First-principles data

IrP2 (P2_1/c), in the unit cell of IrAs2
functional: PBEsol
calculated band gap: 0.90 eV
measured: unstrained IrP2 (arsenopyrite, P21/c): optical gap 1.1 eV (single crystal, 295 K, contains 0.24 wt% Sn and 0.006 wt% Cu, optical absorption)

CsCl-type CsBr (Pm-3m)
functional: PBE0
calculated band gap: 6.18 eV
measured: band gap 7.3 eV

B6PSb5 (P3m1)
functional: PBE
calculated band gap: 0.59 eV

SrCaHf2O6 (P4/mmm), at 12 GPa
functional: LDA
calculated band gap: 3.64 eV

Ba2AlTaO6 (Fm-3m)
functional: WC
calculated band gap: 3.57 eV

Zn2SeTe (P-4m2)
functional: GW (G0W0 from PBE)
calculated band gap: 1.65 eV
measured: ZnSe0.5Te0.5 (alloy, F-43m): band gap 2.3 eV

BiNbBr8 (C2/m), under biaxial strain of -0.75% in the (001) plane
functional: LDA
calculated band gap: 0.57 eV

LiSbOSe (R3m), in the unit cell of LiSbOS
functional: PBEsol
calculated band gap: 1.27 eV

ThRu2Ge2 (I4/mmm), uniaxial [110] strain of -0.8%
functional: PBEsol
calculated band gap: 0.00 eV

Ga5AlAs5Sb (P3m1)
functional: HSE03
calculated band gap: 0.31 eV

C (Fd-3m), +1% biaxial strain in the (110) plane
functional: PBEsol+D3(BJ)
calculated band gap: 3.91 eV
measured: unstrained C (diamond, Fd-3m): band gap 5.3 eV (298 K)

PbSi7C8 (P3m1)
functional: GFN1-xTB (tight binding)
calculated band gap: 1.48 eV

Li2MnF6 (P-31c)
functional: r2SCAN
calculated band gap: 3.39 eV

BaAl2HfO6 (Imm2)
functional: LAK
calculated band gap: 4.53 eV

Cd2SeTe (P-4m2), +2% biaxial strain in the (001) plane
functional: PBEsol
calculated band gap: 0.36 eV

SnO2 (P6_222)
functional: PBE0@PBE
calculated band gap: 4.19 eV
measured: SnO2 (P42/mnm): band gap 3.6 eV (n-type)

Ga5AlN6 (R3), under biaxial strain of -0.8% in the (0001) plane
functional: r2SCAN
calculated band gap: 2.75 eV

ScCu2InO4 (P-3m1), -1% uniaxial strain along [1-100]
functional: HSE06
calculated band gap: 1.95 eV

WMo2 (Fmmm), uniaxial [001] strain of +2%
functional: PBEsol
calculated band gap: 0.00 eV

TiSi6C7 (R3m), under biaxial strain of -0.75% in the (0001) plane
functional: PBEsol
calculated band gap: 0.79 eV

MgZn3O4 (P3m1), under biaxial strain of +2% in the (0001) plane
functional: HSE06@PBE
calculated band gap: 2.98 eV
measured: MgZn3O4 (alloy, P63mc): band gap 3.83 eV (film, optical absorption)

hexagonal La2O3
functional: GW (G0W0 from PBE)
calculated band gap: 5.16 eV
measured: band gap 5.8 eV (hexagonal)

ScIn2GaN4 (Cm)
functional: GW (G0W0 from PBE)
calculated band gap: 1.68 eV

TaCrCN (R3m)
functional: PBE
calculated band gap: 0.00 eV